Simulation summary

Na2Se2 [P63/mmc] by hybrid DFT (HSE06) → calculated band gap Eg 1.41 eV
Ca15Al4Sb6Te12 [C2/m, No. 12] by hybrid DFT (HSE06) → calculated band gap Eg 1.23 eV
Ba2Sr2GeTe2 [Fdd2, No. 43] by hybrid DFT (HSE06) → calculated band gap Eg 1.27 eV
RbAl3Sb2Te2 [I-4m2, No. 119] by hybrid DFT (HSE06) → calculated band gap Eg 1.84 eV
Ga(OH)2Cl [C2/m] by hybrid DFT (HSE06) → calculated band gap Eg 5.45 eV
Rb4NiPtAs4 [C2/m, No. 12] by hybrid DFT (HSE06) → calculated band gap Eg 1.41 eV
SmNb4S8 [P63/mmc, No. 194] by DFT (r2SCAN) (remark: 4f levels left out) → calculated band gap Eg 0.00 eV
La4CuAl3O12 [P21/c, No. 14] by hybrid DFT (HSE06) → calculated band gap Eg 2.25 eV
MgFe7Sc15InS32 [R3m, No. 160] by DFT (r2SCAN) → calculated band gap Eg 0.51 eV
SrSiN2 [P21/c, No. 14] by DFT (r2SCAN) → calculated band gap Eg 3.39 eV; vs expt.: band gap 4.2 eV (powder, diffuse reflectance)
NaLiBaGeO4 [I-4] by hybrid DFT (HSE06) → calculated band gap Eg 5.58 eV
Tl3LuIn2Se6 [C2/m] by hybrid DFT (HSE06) → calculated band gap Eg 0.55 eV